At the RPBE level, MoCo (space group R-3m) (remark: not the ground state) shows a volume per atom of 13.6 Å³ per atom.

According to PBEsol, wurtzite zinc sulfide (-0.5% strain applied along the [0001] axis) has a volume per atom of 19.1 Å³ per atom. Measurements on unstrained ZnS (P63mc) find a volume of 19.81 Å³/atom (diffraction).

According to PET-OMat-S (machine-learned potential), InGa2As2Sb (space group Imm2) (+2% biaxial strain in the (001) plane) has a volume per atom of 28.2 Å³ per atom.

According to PW91, ordered Sc$_{0.5}$In$_{0.5}$N (space group P4/mmm) (-2% strain applied along the [110] axis) has a volume per atom of 12.2 Å³ per atom.

According to PBE, rhombohedral bismuth (space group R-3m) has a volume per atom of 36.8 Å³ per atom. In the lab, it shows a volume of 35.38 Å³/atom (diffraction).

At the PBEsol level, OsSbSe (space group P21/c) (+2.4% biaxial strain in the (001) plane) shows a volume per atom of 20.4 Å³ per atom.

At the MACE-MPA-0 (machine-learned potential) level, CuInIr$_4$O$_8$ (space group F-43m) shows a volume per atom of 12.4 Å³ per atom.

According to PET-OMat-S (machine-learned potential), Al2Mo (space group Fm-3m) has a volume per atom of 18.7 Å³ per atom.

According to PET-MAD-S 1.6 (machine-learned potential), ordered Hf$_{0.4}$Zr$_{0.6}$N (space group R-3m) (ε$_{biax}$ = -3% in the (0001) plane) has a volume per atom of 11.6 Å³ per atom.

According to PET-OMat-S (machine-learned potential), TiTaNbC$_3$ (space group P3m1) has a volume per atom of 11.0 Å³ per atom.

According to PBE, cubic cesium antimonide (ε$_{biax}$ = +1.6% in the (110) plane) has a volume per atom of 52.2 Å³ per atom.

According to PET-OMat-S (machine-learned potential), Cd$_7$ZnS$_4$Te$_4$ (space group R3m) (+3% strain applied along the [0001] axis) has a volume per atom of 30.6 Å³ per atom.

According to PBEsol, ordered InAs$_{0.5}$Sb$_{0.5}$ (space group P-4m2) has a volume per atom of 31.1 Å³ per atom.

According to EAM (force field), FeCo$_2$Ni (space group P2/m) has a volume per atom of 11.2 Å³ per atom.

According to LDA, MoNi (space group P-6m2) has a volume per atom of 12.6 Å³ per atom.

According to optB88-vdW, ordered W$_{0.25}$Mo$_{0.75}$Te$_2$ (space group P-6m2) has a volume per atom of 27.3 Å³ per atom.

According to PET-MAD-S 1.6 (machine-learned potential), Ga$_2$Al$_2$SiO$_8$ (space group C2/m) (ε$_{biax}$ = -1.6% in the (001) plane) has a volume per atom of 9.6 Å³ per atom.

According to MACE-MPA-0 (machine-learned potential), TiNb4VN6 (space group P3m1) has a volume per atom of 10.4 Å³ per atom.

According to EAM (force field), Cu$_2$Al$_3$ (space group P-3m1) has a volume per atom of 16.0 Å³ per atom.

According to PET-OMat-S (machine-learned potential), vanadyl molybdate (space group I4mm) has a volume per atom of 17.1 Å³ per atom. As measured, VMoO5 (P4/n) has a volume of 13.30 Å³/atom (diffraction).

According to PBEsol, LaIr$_3$B$_2$ (space group P6/mmm) has a volume per atom of 13.7 Å³ per atom. In experiments on it, the volume is 13.82 Å³/atom (diffraction).

According to SevenNet-l3i5 (machine-learned potential), Ru2Cu (space group P4/mmm) has a volume per atom of 16.3 Å³ per atom.

At the PBE level, CsCl-type cesium auride (+1.2% strain applied along the [001] axis) shows a volume per atom of 42.0 Å³ per atom. As measured, unstrained CsAu (Pm-3m) has a volume of 38.60 Å³/atom (293 K, diffraction).

At the RPBE level, MgCdGe2P4 (space group I-4) shows a volume per atom of 23.4 Å³ per atom.